DFT results

NaCuO2 (sodium copper oxide) (space group C2/m) | DFT-HSE06 | calculated smallest valence-to-conduction band separation at the same k-point: 2.86 eV
Li2SrSiTe4 (space group I-42m), (110)-oriented surface | DFT-r2SCAN | E_surf: 0.3 J m-2
MgV3O7 (space group Pnma) | r2SCAN+U | formation energy: -2.6 eV/atom
diamond cubic Si | DFT-r2SCAN | elastic shear modulus: 69 GPa | Young's modulus of elasticity: 166 GPa [experiment: shear modulus = 64.1 GPa, Young's modulus = 169 GPa (along cantilever length)]
antiperovskite Li3OCl | DFT-r2SCAN | bulk modulus K: 57 GPa
BaCuScS3 (barium copper scandium sulfide) (space group Cmcm), (130)-oriented surface | DFT-r2SCAN | ionization potential (IP): 4.0 eV
Ga2Si2O7 (space group P2_1/c) | DFT-HSE06 | calculated smallest valence-to-conduction band separation at the same k-point: 5.84 eV | calculated Eg^SOC: 5.81 eV | ρ_calc: 4.207 g cm⁻³ | E_hull (compound itself excluded from the hull): 41 meV/atom
Sb8Te9 (space group R-3m) | r2SCAN+rVV10 | elastic shear modulus: 21 GPa | Young's modulus of elasticity: 51.7 GPa
HAsO3 (space group P2_1/c) | r2SCAN+rVV10 | V/N: 12 Å3/atom
LiCuIn2S4 (space group I-4) | DFT-r2SCAN | magnetization M: 0.0 μB per atom
Mg2B2O5 (space group P-1) | DFT-r2SCAN | V/N: 9 Å3/atom [experiment: volume = 9.52 Å³/atom (296 K, diffraction)]
Cs3OI (space group P63/mmc) | DFT-r2SCAN | formation energy: -1.5 eV/atom
BaNiGe (space group Pnma) | DFT-r2SCAN | magnetization M: 0.0 μB per atom
Sr2Ta2O7 (strontium tantalum oxide) (space group P2_1/c) | DFT-r2SCAN | formation energy: -3.3 eV/atom
CuTaO3 (space group R-3c) | DFT-HSE06 | calculated energy gap: 2.1 eV [experiment: band gap = 2.23 eV (powder, diffuse reflectance)]
AgAlSnTe4 (silver aluminum tin telluride) (space group I-4) | derived from the RPA on the volume (on r2SCAN's orbitals) | density calculated in the random-phase approximation: 5.51 g cm⁻³